DFT results

| Formula | Space group | Method | Result | measured |
|---|---|---|---|---|
| cadmium chloride | P-3m1 | DFT-HSE06 | calculated least direct gap 5.13 eV; calculated band gap with spin-orbit coupling 4.97 eV | CdCl2 (R-3m): band gap = 6.4 eV (single crystal, near-normal-incidence reflectance); CdCl2 (phase not stated): band gap = 6.7 eV (35 K, approximate, onset of interband transition above exciton peak, reflectance) |
| Si2H2S3 | P-421c | HSE06+D3 | calculated least direct gap 4.20 eV; density 2.09 g/cm³; energy above competing phases -12 meV/atom | - |
| lithium thiogallate | P3m1 | DFT-r2SCAN | calculated least direct gap 1.27 eV | LiGaS2 (orthorhombic Pna21): band gap = 4.15 eV (single crystal, optical absorption) |
| Sc4Se3S3 | P21/m | r²SCAN+rVV10 | calculated least direct gap 1.16 eV | - |
| GaTeI | Pnnm | DFT-HSE06 | calculated least direct gap 2.37 eV | - |
| monoclinic double perovskite strontium gadolinium tantalate | - | DFT-HSE06 | calculated least direct gap 5.30 eV | - |
| Li2HfSe3 | C2/m | r²SCANh | calculated least direct gap 2.23 eV; calculated band gap with spin-orbit coupling 1.98 eV; density 5.80 g/cm³; energy above competing phases -38 meV/atom | - |
| CaLuScO4 | Pnma | PBE0 | calculated least direct gap 6.11 eV; calculated band gap with spin-orbit coupling 6.10 eV; density 6.20 g/cm³; energy above competing phases 21 meV/atom | - |
| RhTaO4 | P2/c | HSEsol | calculated least direct gap 2.89 eV; calculated band gap with spin-orbit coupling 2.65 eV; density 8.92 g/cm³; energy above competing phases 40 meV/atom | - |
| Ba4TiBi4 | P-421c | DFT-HSE06 | calculated least direct gap 1.42 eV; calculated band gap with spin-orbit coupling 1.03 eV | - |
| penroseite (nickel diselenide) | - | DFT-r2SCAN | calculated least direct gap 0.68 eV | - |
| Bi3O4I | P4/mmm | DFT-HSE06 | calculated least direct gap 2.75 eV | - |
| ZnMn12Al7Si11O44(AsO4) | P1 | r²SCAN+U | calculated least direct gap 3.71 eV; calculated band gap with spin-orbit coupling 3.66 eV | - |
| Mn2SnO6 | P-31m | DFT-HSE06 | calculated least direct gap 3.24 eV; calculated band gap with spin-orbit coupling 3.08 eV | - |
| Ti3Sn2O8 | R-3m | DFT-HSE06 | calculated least direct gap 2.32 eV; calculated band gap with spin-orbit coupling 2.30 eV | - |
| Na16Li4H2(CH3)(CN2)8(NH2) | P1 | DFT-HSE06 | calculated least direct gap 4.95 eV | - |
| NiO2 | Pnnm | DFT-HSE06 | calculated least direct gap 0.58 eV | - |
| rocksalt barium oxide | - | PBE0 | calculated least direct gap 4.03 eV; density 6.02 g/cm³; energy above competing phases -509 meV/atom | smallest direct gap = 3.98 eV (NaCl type, single crystal, 2 K, direct gap at X point), density = 5.992 g/cm³ (cubic, single crystal, 298 K) |
| Y4As2Se3 | C2/m | DFT-HSE06 | calculated least direct gap 1.28 eV; calculated band gap with spin-orbit coupling 0.78 eV | - |
| Ti4SnO10 | P-1 | DFT-HSE06 | calculated least direct gap 3.45 eV; calculated band gap with spin-orbit coupling 3.45 eV | - |
| Cs2PtTe2S | P21/m | DFT-HSE06 | calculated least direct gap 1.65 eV; calculated band gap with spin-orbit coupling 1.41 eV | - |
| Ta4Co5Sb5 | I-4 | DFT-HSE06 | calculated least direct gap 1.87 eV | - |
| Ca3Ag3Mg4F17 | Pmc21 | DFT-HSE06 | calculated least direct gap 4.52 eV | - |
| Cu2CdTiS4 | P-42m | DFT-r2SCAN | calculated least direct gap 1.41 eV | - |